Computed values

orthorhombic Ca1 Cu1 O2 (space group #63); PET-OMAD-S (machine-learned potential); cell volume per atom: 12 Å³/atom
trigonal Ge5 Sn7 (space group #156); MACE-MPA-0 (machine-learned potential); cell volume per atom: 30 Å³/atom
cubic silicon diselenide (space group #205); WC; cell volume per atom: 19 Å³/atom; vs observed: SiSe2 (Ibam): volume = 28.28 Å³/atom (diffraction)
α-tungsten disilicide; r2SCAN; cell volume per atom: 13 Å³/atom; vs observed: volume = 13.48 Å³/atom (diffraction)
cubic Ag4 O1 S1 (space group #215); MACE-MPA-0 (machine-learned potential); cell volume per atom: 23 Å³/atom
trigonal Co1 Ni1 Ru2 (space group #156); MACE-MPA-0 (machine-learned potential); cell volume per atom: 13 Å³/atom
GeSi3 (space group P3m1), -2.4% biaxial strain in the (0001) plane; PBEsol; cell volume per atom: 20 Å³/atom
cubic molybdenum disilicide (space group #225); LDA; cell volume per atom: 16 Å³/atom; vs observed: MoSi2 (I4/mmm): volume = 13.42 Å³/atom (diffraction)